## chalcopyrite CuGaSe2 (I-42d), on the r2SCAN structure
G0W0@r2SCAN, plus r2SCAN's shift by spin-orbit coupling results
calculated E_gap: 1.31 eV
measured: band gap 1.63 eV (chalcopyrite, 298 K, one of two listed values)

## Mn₃O₁₀Zn (P1)
r2SCAN+U+rVV10 results
calculated E_gap: 1.95 eV

## AgCdCuSe₄Si (I-4)
GW (G0W0@r2SCAN) results
calculated E_gap: 1.43 eV

## CuGaSTe (Cc)
GW (G0W0@r2SCAN) results
calculated E_gap: 1.62 eV

## Ba2Ag2Ga (C2/m)
DFT (r2SCAN) results
calculated E_gap: 0.00 eV

## LiN₂Np (I4₁/amd)
hybrid DFT (HSE06) results
calculated E_gap: 1.14 eV

## Co₅NiS₈ (F-43m)
hybrid DFT (HSE06) results
calculated E_gap: 0.32 eV

## lanthanum oxide bromide (P4/nmm), on the r2SCAN structure
G0W0@HSE06 results
calculated E_gap: 6.56 eV
measured: band gap 5.35 eV (powder, diffuse reflectance)